Calculated properties

At the r2SCAN level, the (111) surface of vacancy-ordered double perovskite cesium hexaiodostannate (20.9 Å film) shows an ionization potential (IP) of 6.0 eV. Experiment gives Cs2SnI6 (Fm-3m) an ionisation energy of 5.94 eV (powder, 300 K, UPS). At the PBE level, the (11-20) surface of PdPtSbSn in P3m1, trigonal (8.2 Å film) shows a computed electronic band gap of 0.0 eV. At the PBEsol level, AlGaAsP in Pm, monoclinic shows a static dielectric constant κ of 12. At the PBE level, Ga(In)^{0} (site 2 of 3) in Ga4In3As7 in Cm, monoclinic (42-atom cell, from the pure elements) shows an E_f of -0.3 eV.